Computed values

Ga₄Hg₄SSe₇ [P3m1, no. 156] by r2SCAN+D3(BJ) => electronic density of states near the Fermi level (within about 0.4 eV) 0.456 states/eV per atom
cobalt palladium silicide CoPdSi [P-62m, no. 189], spins ferromagnetic by DFT-PBEsol => V/N 12.2 Å³ per atom
lepidocrocite (HFeO₂) [Cmcm, no. 63], at 2.5 GPa by DFT-PBEsol (remark: not the ground state) => electronic density of states near the Fermi level (within about 0.2 eV) 0.641 states/eV per atom, spin polarization near the Fermi level -95.12 %, maximum site-projected spin moment 0.939 μB [experimental value: HFeO2 (goethite, Pnma) at ambient pressure: ordered moment = 3.8 μB (for Fe)]
CoNi₂ intermetallic [Fm-3m, no. 225] by SevenNet-0 (machine-learned potential) => C11 143.5 GPa, C12 144.2 GPa, C44 13.74 GPa
Ca₂SbPO₆ [Fm-3m, no. 225], at 12 GPa by MACE-MPA-0 (machine-learned potential) => V/N 11.5 Å³ per atom
AlGa₂SbAs₂ [Cm, no. 8], -1% biaxial strain in the (001) plane by DFT-r2SCAN => hole eff. mass (directional harmonic avg.) 0.153 m_0, energy relative to the unstrained structure 2.067 meV per atom, mean in-plane stress σ_∥ (positive = tensile) -1.315 GPa
Ge₃Si [P-4m2, no. 115] by PET-OMat-S (machine-learned potential) (remark: without LO-TO splitting) => maximum zone-center phonon frequency (no LO-TO splitting) 382 cm⁻¹
ZrWSi₂O₈ [Pm, no. 6] by DFT-r2SCAN => electronic density of states near the Fermi level (within about 0.4 eV) 0.209 states/eV per atom
Ca2AsBr [P-6m2] by PET-OMat-S (machine-learned potential) => lowest optical phonon frequency at Γ (imaginary shown as negative) 73.25 cm⁻¹
Nb₂Ta₂Si₃Ge [Pm, no. 6] by PET-OMAD-S (machine-learned potential) (remark: without LO-TO splitting) => maximum zone-center phonon frequency (no LO-TO splitting) 422 cm⁻¹
ThTi2O6 [C2/c], +1% uniaxial strain along [010] by DFT-r2SCAN => V/N 12.2 Å³ per atom [experimental value: unstrained ThTi2O6 (C2/c): volume = 12.11 Å³/atom (diffraction)]
wurtzite cadmium monosulfide [P6₃mc, no. 186], +4.5% shear strain between [11-20] and [0001] by MACE-MPA-0+D3(BJ) (machine-learned potential) => lowest optical phonon frequency at Γ (imaginary shown as negative) 33.42 cm⁻¹
Se (elemental selenium) [P3₁21, no. 152] by HSE06@PBE => theoretical bandgap 1.01 eV [experimental value: band gap = 1.8 eV (0 K)]
HfTiO₄ (hafnium titanate) [Pmn2₁, no. 31], -1.5% uniaxial strain along [010] by DFT-PBEsol => electron effective mass 1.02 m_0
PbSrSbI [Pmm2, no. 25], on the lattice of SrPbAsI by DFT-HSE06 => theoretical direct band gap 1.532 eV
Sc2AlN3 [P-3m1] by DFT-PBE => hole eff. mass (directional harmonic avg.) 0.444 m_0
CoNiSi4 [C2/m] by DFT-PBE => electronic density of states near the Fermi level (within about 0.4 eV) 0.199 states/eV per atom
cadmium tin sulfide CdSn₅S₆ [Pm, no. 6], -0.75% biaxial strain in the (010) plane by rVV10 => hole eff. mass (directional harmonic avg.) 0.408 m_0, energy relative to the unstrained structure 0.535 meV per atom, mean in-plane stress σ_∥ (positive = tensile) -0.455 GPa
FeTaO₄ (iron orthotantalate) [F222, no. 22], +0.8% uniaxial strain along [100] by DFT-PBEsol => maximum site-projected spin moment 3.696 μB, energy relative to the unstrained structure 0.629 meV per atom, uniaxial tensile stress (negative in compression) 2.182 GPa [experimental value: unstrained FeTaO4 (P42/mnm): ordered moment = 2.96 μB (for Fe, 77 K)]
magnesium aluminum titanium oxide MgAl₂TiO₆ [P4/mmm, no. 123] by DFT-PBEsol (remark: doubtful) => electron effective mass 0.91 m_0
niobium tungsten sulfide NbW₃S₈ [P-6m2, no. 187], -1% uniaxial strain along [0001] by PBE+D3(BJ) => electronic density of states near the Fermi level (within about 0.4 eV) 0.187 states/eV per atom, energy relative to the unstrained structure 0.500 meV per atom, uniaxial tensile stress (negative in compression) -0.732 GPa
Cd2AsI [R3m] by PBE+D3(BJ) => compression modulus 27 GPa
TeMoO₆ [P2₁/m, no. 11] by DFT-r2SCAN (remark: doubtful) => electronic density of states near the Fermi level (within about 0.4 eV) 0.126 states/eV per atom
Hf2ZrSnSe8 [I-42m] by SevenNet-0+D3(BJ) (machine-learned potential) => ΔE_f -1.00 eV/atom